First-principles data

Within DFT-r2SCAN, Al₃Ga₂InAsP₅ [Cm] is found to have a formation energy of -0.57 eV/atom. Al₆As₅P [P31m] was studied in r²SCAN+D3(BJ)-ATM, where its formation energy equals -0.62 eV/atom. Within DFT-PBE, Si3GeC2O2S2 [P1] is found to have a formation energy of -0.63 eV/atom. vacancy-ordered double perovskite ZrCs₂I₆ was studied in DFT-PBEsol, where its formation energy equals -1.47 eV/atom. Within DFT-PBE, Cd₂CaP₂ [P-3m1] is found to have a formation energy of -0.60 eV/atom. cubic In₂ZnS₄ was studied in revPBE, where its formation energy equals -0.57 eV/atom. Mg₆As₂BiSb [Fmm2] was studied in SevenNet-0 (machine-learned potential), where its formation energy equals -0.41 eV/atom. Cr3Si-type PtNb₃ was studied in PET-OMAD-S (machine-learned potential), where its formation energy equals -0.43 eV/atom. Within PBE+D3, SrCa3O4 [C2/m] (remark: doubtful: it includes the strain energy of another functional's geometry) is found to have a formation energy of -2.96 eV/atom. Within DFT-r2SCAN, AlScN₂ [C2/m] (remark: doubtful: it includes the strain energy of another functional's geometry) is found to have a formation energy of -1.72 eV/atom. LaSH [P4/nmm] was studied in revPBE+D3(BJ) (remark: doubtful: it includes the strain energy of another functional's geometry), where its formation energy equals -1.79 eV/atom. Within DFT (LDA), WNbS₄ [C2/m] (remark: doubtful: it includes the strain energy of another functional's geometry) is found to have a formation energy of -1.22 eV/atom. Within PET-MAD-S 1.6 (machine-learned potential), AgCuAl [Imm2] (remark: doubtful) is found to have a formation energy of -0.08 eV/atom. Si₂CGe [R3m] was studied in DFT-PBE (remark: doubtful: it includes the strain energy of another functional's geometry), where its formation energy equals 0.37 eV/atom. When FeTi (Pm-3m) is measured, the formation enthalpy is -45 kJ/mol (298 K, solution calorimetry in liquid Al). CsCl-type FeTi was studied in DFT-PBEsol, where its formation energy equals -0.48 eV/atom. GeTiO₃ [R-3] was studied in DFT-PBEsol, where its formation energy equals -2.37 eV/atom. HgMgLu₄S₈ [F-43m] was studied in DFT-PBEsol, where its formation energy equals -1.74 eV/atom. Within LAK, Al₁₂MoWTaZr [Pmm2] (remark: doubtful: it includes the strain energy of another functional's geometry) is found to have a formation energy of -0.34 eV/atom. BaSnGe2 [Cmcm] was studied in DFT-PBE (remark: doubtful: it includes the strain energy of another functional's geometry), where its formation energy equals -0.34 eV/atom. Within MACE-MPA-0+D3(BJ) (machine-learned potential), an atomically thin sheet of PtS₂ [P-3m1] (1 layer) is found to have a formation energy of -0.30 eV/atom. Hf6ZrN7 [C2/m] was studied in DFT-PBE, where its formation energy equals -1.75 eV/atom. SbTaS₂Se₂ [P-6m2] was studied in DFT-r2SCAN (remark: doubtful: it includes the strain energy of another functional's geometry), where its formation energy equals -0.39 eV/atom. Within MACE-MPA-0 (machine-learned potential), a sheet of W2NbReS8 is found to have a formation energy of -0.80 eV/atom. A15 Nb₃Ge was studied in MACE-MPA-0 (machine-learned potential), where its formation energy equals -0.31 eV/atom. Within DFT-PBE, ZnMgO₂ [Pmn2₁] (remark: doubtful: it includes the strain energy of another functional's geometry) is found to have a formation energy of -2.02 eV/atom. Within DFT-r2SCAN, MgZn2Si2GeP6 [Cm] is found to have a formation energy of -0.24 eV/atom. Sc5N4P [I4/m] was studied in DFT (LDA) (remark: doubtful: it includes the strain energy of another functional's geometry), where its formation energy equals -2.02 eV/atom. FeSc₃Y₃SbP [Pm] was studied in AM05 (remark: doubtful: it includes the strain energy of another functional's geometry), where its formation energy equals -0.65 eV/atom. Within DFT-PBE, InAlGa₂O₆ [Cm] (remark: doubtful: it includes the strain energy of another functional's geometry) is found to have a formation energy of -1.97 eV/atom. Within PET-OMat-S (machine-learned potential), Ni₂YP₂ [I4/mmm] is found to have a formation energy of -1.03 eV/atom. Within PET-OMat-S (machine-learned potential), Ge₄Bi₃SbSe₁₀ [Pm] is found to have a formation energy of -0.25 eV/atom. Within r²SCAN+SOC, PbSn4 [I-4m2] (remark: doubtful: it includes the strain energy of another functional's geometry) is found to have a formation energy of 0.06 eV/atom.